Task: estimate the r2SCAN, from the optical spectrum result for hexagonal NbTe₂Tl [P6̄m2] (wavelength: 633, thickness: 10).
Answer: intraband plasma frequency 3.03 eV

Q: What does r2SCAN+rVV10 give for SrPbS2 [R-3m]?
A: The magnetic moment is 0.00 μB/atom.

Q: What does DFT (r2SCAN) give for orthorhombic LiP₅ [Cmc2₁]?
A: The cell volume per atom is 21.6 Å³ per atom.
Experimentally, LiP5 (Pna21) has a volume of 18.74 Å³/atom (diffraction).

Q: What does DFT-PBEsol give for tetragonal BaCaPd [I4mm] (wavelength: 532, thickness: 10)?
A: The C* is 11, the fraction of incident solar radiation absorbed by a flat surface is 40 %, the light transmittance τv of a layer of thickness 10 nm under daylight illumination is 46 %, the width of the spectral range with hyperbolic behavior is 0.00 eV and the difference in reflectivity between polarization directions at a wavelength of 532 nm is 21 points.

Task: estimate the DFT-PBEsol result for tetragonal ordered Hf₀.₅Zr₀.₅O₂ [P4̄m2] (remark: without LO-TO splitting).
Answer: ω_max(Γ) 650 cm⁻¹

Q: What does hybrid DFT (HSE06) give for monoclinic BeBr₅LiPd [Pm]?
A: The theoretical electronic band gap is 2.14 eV.

Q: What does r2SCAN+rVV10 give for orthorhombic Cl₆Pb₂Ra [Immm] (remark: without LO-TO splitting)?
A: The ω_max(Γ) is 202 cm⁻¹.

Task: estimate the DFT (r2SCAN) result for orthorhombic Cd₂F₇K₃ [Cmc2₁].
Answer: magnetic moment 0.00 μB/atom

Q: What does an optimally tuned hybrid (PBE-based) give for hexagonal CuKSe [P6₃/mmc]?
A: The tuned fraction of short-range exact exchange is 38.5 % and the second central moment of the Wannier function used in the tuning procedure is 2.48 Å².

Q: What does r2SCAN, of the electrons alone, at long wavelengths give for monoclinic HfLuO₄Rb [P2/m]?
A: The refractive index anisotropy (Δn) is 0.278 and the refractive index (RI) is 1.774.

Task: estimate the r2SCAN+rVV10 result for tetragonal Br₂Cd₃Te₂ [P4̄m2].
Answer: ΔHf -0.69 eV/atom

Q: What does hybrid DFT (HSE06) give for orthorhombic K₂S₃Ti [Cmcm]?
A: The theoretical electronic band gap is 2.10 eV.

Q: What does r2SCAN+rVV10 give for tetragonal H₄IrLi₄ [I4/m]?
A: The calculated density is 4.64 g/cc, the energy relative to the most stable decomposition products is 4 meV atom⁻¹, the cohesive energy Ec is 3.05 eV/atom and the density of states at the Fermi level is 0.12 per eV per atom.

Q: What does DFT (r2SCAN) give for Tl2HfF6 [Fm-3m]?
A: The calculated density is 6.97 g/cc, the energy relative to the most stable decomposition products is 62 meV atom⁻¹ and the cohesive energy Ec is 4.87 eV/atom.

Q: What does r2SCAN+rVV10 give for monoclinic Cl₆InLi₃ [C2/m]?
A: The ΔHf is -1.86 eV/atom.

Q: What does r2SCAN+rVV10 give for monoclinic B₆O₁₀Sr [Cc]?
A: The ΔHf is -2.69 eV/atom.

Q: What does r2SCAN+rVV10, from the optical spectrum give for tetragonal BaBiCdP [P4/nmm]?
A: The intraband plasma frequency is 4.65 eV.

Task: estimate the r2SCAN, harmonic result for Na2TaSbO6 [P21/c] (element: Sb).
Answer: r2SCAN rms vibrational amplitude of Sb per Cartesian direction at 298 K 0.049 Å

Q: What does PBEsol, at 300 K with vibrations give for orthorhombic PdSnYb [Pnma]?
A: The PBEsol volume at room temperature including vibrational effects is 21.62 Å³ per atom.

Task: estimate the DFT (r2SCAN) result for tetragonal Mg₃NO₃Sc [P4/mmm].
Answer: high-frequency dielectric constant ε∞ (r2SCAN) 4.64

Q: What does r2SCAN+rVV10 give for monoclinic Cd₂Na₂O₆Te [C2/m]?
A: The maximum Brillouin figure of merit n⁷p²/(ρv) is 67.0 10⁻⁹ m² s/kg, the pressure coefficient of the mean refractive index is 3.79 10⁻³ per GPa, the stress-optical constant C_max is 7.44 per TPa and the highest AO figure of merit for longitudinal acoustic waves is 3.51 10⁻¹⁵ s³/kg.

Task: estimate the phonons alone in r2SCAN, at 300 K result for cubic AlHfOs₂ [Fm3̄m].
Answer: electron λ_mfp (300 K, r2SCAN) 5.2 nm

Q: What does r2SCAN+D4 give for orthorhombic AlLiTe₂ [Pmc2₁]?
A: The ΔHf is -0.82 eV/atom.

Task: estimate the hybrid DFT (HSE06) result for hexagonal Na₂Nb₃O₉Rb [P6mm].
Answer: theoretical minimum direct band gap 4.89 eV